| Crystal | Symmetry | System | measured | Method | Remark | Result |
|---|---|---|---|---|---|---|
| Zn5S4Te | I-4m2 | (100) surface, 7.7 Å film | - | DFT-LDA | - | VBM depth below vacuum 5.18 eV |
| Na₂Al₂SiGe | No. 99 | neutral Al vacancy, 24-atom cell, chemical potentials of the pure elements | - | BLYP | doubtful: it includes the strain energy of another functional's geometry | E_form 1.00 eV |
| HfN | P63mc | (11-20) surface, 8.6 Å film | HfN (Fm-3m): work function 3.7 eV | DFT (PBE) | - | work function Φ 3.59 eV |
| SrPbTi₂O₆ | No. 25 | O-site N (site 2 of 4), doped with 16.7% nitrogen | - | r2SCAN meta-GGA | - | length of lattice vector a 3.780 angstrom; lattice parameter b 9.621 angstrom; length of lattice vector c 3.817 angstrom; average nearest-neighbor distance at the 2-coordinate dopant site 2.062 angstrom; volumetric strain based on volume per atom 12.06 % |
| Pb₂SnSe₃(100) surface | No. 71 | t_film = 10.7 Å | Pb2SnSe3 (alloy, Fm-3m): band gap 0.1 eV (film, doped, 2 K, infrared Landau-level magneto-spectroscopy) | r2SCAN meta-GGA | - | calculated E_gap 0.00 eV |
| antimony(III) selenide (Sb₂Se₃) | No. 62 | atomically thin sheet, 3-layer | Sb2Se3 (orthorhombic, Pbnm setting, Pnma): ionisation energy 5.13 eV ((100) face, XPS valence band edge and secondary electron cut-off) | DFT-LDA | - | VBM depth below vacuum 5.21 eV |
| TiIrO4 | - | (100) film, about 10 Å thick ({110} on the underlying tetragonal axes) | - | vdW-DF-C09 | - | work function Φ 5.92 eV |
| Ir₂Co₃(001) surface | No. 71 | t_film = 19.4 Å | - | DFT (PBE) | - | mean nearest-neighbour (NN) spacing 2.470 angstrom; slab thickness between the outermost nuclei 17.79 angstrom; shortest interatomic distance d_min 2.383 angstrom |